fully lithiated graphite (LiC6): theory against experiment

C33
- experiment: 88.6 GPa (stage 1, inelastic neutron scattering)
- calculated, r2SCAN: 74.7 GPa

Lattice constant c
- experiment: 3.706 Å (first-stage graphite intercalate)
- experiment: 3.7 Å (in situ neutron powder diffraction)
- calculated, r2SCAN: 3.655 Å
- calculated, PBE: 3.735 Å
- calculated, PBEsol: 3.649 Å

Lattice constant a
- experiment: 4.305 Å (X-ray powder diffraction)
- experiment: 4.32 Å (in situ neutron powder diffraction)
- calculated, PBEsol: 4.31 Å
- calculated, PBE: 4.326 Å
- calculated, r2SCAN: 4.309 Å

Resistivity at 300 K
- experiment: 55.6 μΩ cm (along c, 300 K, stage 1)
- experiment: 4 μΩ cm (in the basal plane, 300 K, stage 1)
- experiment: 50 μΩ cm (along c, 300 K, stage 1)
- calculated, r2SCAN: 3.26 μΩ cm

Band gap
- experiment: 0 eV (a metal, no gap)
- calculated, GFN1-xTB (tight binding): 0.00 eV
- calculated, r²SCAN+D3(BJ): 0.00 eV
- calculated, LDA: 0.00 eV
- calculated, PBE: 0.00 eV
- calculated, r²SCAN+rVV10: 0.00 eV
- calculated, WC: 0.00 eV
- calculated, optB88-vdW: 0.00 eV
- calculated, MS2: 0.00 eV
- calculated, rSCAN: 0.00 eV
- calculated, PBE+D3: 0.00 eV
- calculated, r2SCAN: 0.00 eV
- calculated, PBE+D3(BJ): 0.00 eV
- calculated, PBEsol: 0.00 eV

C44
- experiment: 17.3 GPa (stage 1, phonon dispersion)
- experiment: 10 GPa (stage 1, phonon dispersion)
- calculated, r2SCAN: 18.6 GPa